First-principles data

compound	space group	case	theory	remark	result	experimental value
HfSiC2	Pmc21	-	OFR2	doubtful	electron effective mass m* 0.64 mₑ	-
Tb2O3	P-3m1	(0001) surface, 5.8 Å film	GGA-PBEsol	-	work function φ 3.75 eV	Tb2O3 (Ia-3): work function 2.1 eV (apparent, from Richardson plot, thermionic emission)
Fe3RuTa2(10-10) slab	P63/mmc	film thickness 12.4 Å	r²SCAN	-	work function φ 4.35 eV	-
Ga3Ir2Sc3	P31m	neutral interstitial Ir, 24-site supercell	r²SCAN	-	DOS near E_F (about ±0.4 eV) 0.570 states/eV per atom	-
MgAgZn2Se4	I-42m	-	r²SCAN	-	DOS near E_F (about ±0.4 eV) 0.507 states/eV per atom	-
IrGaS	Pmn21	neutral S-on-Ir antisite, 24-atom cell	r²SCAN	doubtful: the result may have an error that comes from the set-up or the analysis	mean outward displacement of first-shell atoms from the defect site 0.103 Å	-
SbTaO4	Pnna	Mo at the Ta position, 1 of 8 replaced	r²SCAN	doubtful	largest local magnetic moment (spin contribution) 0.500 Bohr magnetons	-
Sn2CaRb2Se4(010) slab	C2/m	film thickness 4.2 Å	HSE12	-	conduction band minimum below the vacuum level 3.05 eV	-
MnCs3I5	I4/mcm	neutral I vacancy (next to 1 Mn), 36-site supercell	r²SCAN	-	mean outward displacement of first-shell atoms from the defect site 0.473 Å; maximum host-atom displacement 0.473 Å	-
MoZnO4	C2/c	-	rVV10	-	lowest optical phonon frequency at Γ (imaginary shown as negative) 63.82 cm^-1	-
NaICl2	R-3m	Te at the I position, 1 of 7 replaced	LDA	doubtful: it includes the strain energy of another functional's geometry	substitutional energy 1.39 eV	-
B3N2P	C222	neutral N vacancy (site 3 of 3), supercell size: 24 atoms, reference: pure elements	r2SCAN+D4	-	defect formation energy 4.58 eV	-
IrIn3	Cmcm	(001) surface, 8.7 Å film	r2SCAN+D3(BJ)-ATM	-	work function φ 3.99 eV	-
Cd2ZnSe3	Imm2	As substituting for Se (next to 2 Cd and 2 Zn), 1 in 15	BEEF-vdW	-	theoretical largest eigenvalue gap in the neighborhood of the Fermi level 0.661 eV; theoretical HOMO-LUMO energy gap ΔE_HL 0.000 eV	undoped Cd2ZnSe3 (alloy, P63mc): band gap 1.99 eV (295 K, photoluminescence)
fergusonite NbGdO4	-	P at the O position (3-fold site), 1 of 16 replaced	r2SCAN50	doubtful: the run may have ended in a false, metastable or unconverged electronic or spin state	net spin magnetisation per cell 29 Bohr magnetons	-
Cu3AgCo2	P3m1	Ni at the Cu position (next to 3 Ag and 9 Cu), Ni doping level: 16.7%	HISS	doubtful: the cells may be in different spin or electronic states, so their differences needn't come from the stated change	DOS near E_F (about ±0.4 eV) 0.252 states/eV per atom; near-E_F spin polarization -14.21 %; net spin magnetisation per cell 8.381 Bohr magnetons; largest local magnetic moment (spin contribution) 2.174 Bohr magnetons	-
lithium niobite (NbLiO2)	-	Na at the Nb position, 1 of 8 replaced	GGA-PBEsol	-	substitutional energy 3.45 eV	-
Sc3CF3	R-3	-	r2SCAN+D3(BJ)	-	formation enthalpy -2.74 eV per atom	-
SnBi2SrO6	R3	neutral interstitial O, 30-site supercell	DD-RSH-CAM	-	theoretical largest eigenvalue gap in the neighborhood of the Fermi level 4.434 eV; theoretical HOMO-LUMO energy gap ΔE_HL 4.434 eV	-
Zn2Pt3Mg3	P63/mcm	Ga at the Zn position, 1 of 8 replaced	LDA	doubtful: it includes the strain energy of another functional's geometry	substitutional energy -0.19 eV	-
Al2Ag2La	I4/mmm	-	r2SCAN+D3(BJ)-ATM+SOC	-	DOS near E_F (about ±0.4 eV) 0.577 states/eV per atom	-
4Hc-TaSe2	P63mc	Ge substituting for Se (site 2 of 4), 12.5% Ge	mBEEF	-	DOS near E_F (about ±0.4 eV) 0.604 states/eV per atom	-
ScGe(001) slab	Pnma	film thickness 5.4 Å	r2SCAN+SOC	-	work function φ 3.62 eV	-
Ti2GeO6(001) slab	C2/c	film thickness 10.1 Å	HSE	-	ionization potential 8.62 eV	-
Cd3SeTe2	C222	-	LDA	-	theoretical largest eigenvalue gap in the neighborhood of the Fermi level 0.548 eV; theoretical HOMO-LUMO energy gap ΔE_HL 0.548 eV	-
Fe2Ge(110) slab	I4/mmm	film thickness 10.8 Å	GGA-PBEsol	-	work function φ 4.68 eV	-
Au2BrI	-	Cl at the I position in a sheet, 1 of 9 replaced	HSE	doubtful	conduction band minimum below the vacuum level 2.56 eV	-
HfMg2O4	Fd-3m	-	r2SCANh	-	theoretical largest eigenvalue gap in the neighborhood of the Fermi level 6.041 eV; theoretical HOMO-LUMO energy gap ΔE_HL 6.041 eV	-
Ga2BaGe2(010) slab	Cmcm	film thickness 10.7 Å	optB88-vdW	-	DOS near E_F (about ±0.2 eV) 0.355 states/eV per atom	-
Al2CuPt2FeTi2	P-4m2	neutral Ti-on-Al antisite, 32-site supercell	GGA-PBEsol	-	DOS near E_F (about ±0.4 eV) 0.592 states/eV per atom; near-E_F spin polarization 14.41 %; net spin magnetisation per cell 5.396 Bohr magnetons; largest local magnetic moment (spin contribution) 1.565 Bohr magnetons	-
Pd2RhV2(110) slab	I4/mmm	film thickness 3.8 Å	HSE	-	DOS near E_F (about ±0.2 eV) 0.685 states/eV per atom	-
V2TaN	C2/m	-	AM05	-	theoretical energy gap 0.00 eV	-